{"compound": "Pb₃Se₅Sn₂", "space_group": "I4/mmm", "system": "+1% biaxial strain in the (001) plane", "method": "PBEsol", "volume [Å³/atom]": 28.0}
{"compound": "KNbO3", "space_group": "Pm-3m", "method": "HSE06", "volume [Å³/atom]": 12.6, "experiment": "KNbO3 (P4mm): volume = 12.98 Å³/atom (diffraction)"}
{"compound": "BiCdPbSb", "space_group": "I2₁2₁2₁", "method": "PET-OMat-S (machine-learned potential)", "lowest optical phonon at the zone centre (negative if imaginary) [cm⁻¹]": 21.39}
{"compound": "C₅FeO₅", "space_group": "C2/c", "system": "at 1 GPa", "method": "HSE06+D3", "lattice constant a [Å]": 11.41, "lattice constant b [Å]": 6.570, "lattice constant c [Å]": 9.021, "density [g/cm³]": 2.025, "mean distance to the nearest neighbour [Å]": 1.202, "shortest distance from C to its first shell of neighbours [Å]": 1.141, "experiment": "C5FeO5 (C2/c): a = 11.71, b = 6.8, c = 9.28 Å (X-ray diffraction, on the paper's own axes)"}
{"compound": "CuFeSi", "space_group": "Cmcm", "system": "at 8 GPa", "method": "PBEsol+DMFT", "largest lasting moment of a d shell in the paramagnet [μB]": 0.706, "largest instantaneous moment of a d shell [μB]": 1.817, "mass enhancement of the quasiparticles": 1.974}
{"compound": "Cr₂HfRu₂Ti₂Zr", "space_group": "P4̄m2", "method": "SevenNet-l3i5 (machine-learned potential)", "remark": "without LO-TO splitting", "highest zone-center phonon frequency [cm-1]": 234}
{"compound": "SnPb5Se5Te", "space_group": "P3m1", "method": "PET-MAD-S 1.6 (machine-learned potential)", "shear modulus (Hill average) [GPa]": 22.12, "Young's modulus (Hill average) [GPa]": 57.16, "elastic constant C11 [GPa]": 73.69, "elastic constant C12 [GPa]": 25.83, "elastic constant C13 [GPa]": 37.40, "elastic constant C33 [GPa]": 63.17}
{"compound": "FeCo2Ni", "space_group": "I-4m2", "method": "rMS-RPBEl", "theoretical band gap [eV]": 0.00}
{"compound": "Nb₂S₆W", "space_group": "P6̄m2", "method": "GFN1-xTB (tight binding)", "remark": "doubtful: it relaxed to a cell whose proportions differ from the given one's by over 8%; without LO-TO splitting", "highest zone-center phonon frequency [cm-1]": 429}
{"compound": "AsGaNi₂O₆", "space_group": "R3", "system": "on the lattice of SbNi2GaO6", "method": "HSE06", "net magnetic moment [μB/atom]": 0.00}
{"compound": "As₂Ca₃Hg₃Sb", "space_group": "P6̄2m", "method": "WC", "remark": "doubtful", "density of states within about 0.2 eV of the Fermi level [states/eV per atom]": 0.294}
{"compound": "Rh₈V", "space_group": "I4/mmm", "method": "HSE06", "formation energy [eV/atom]": -0.24}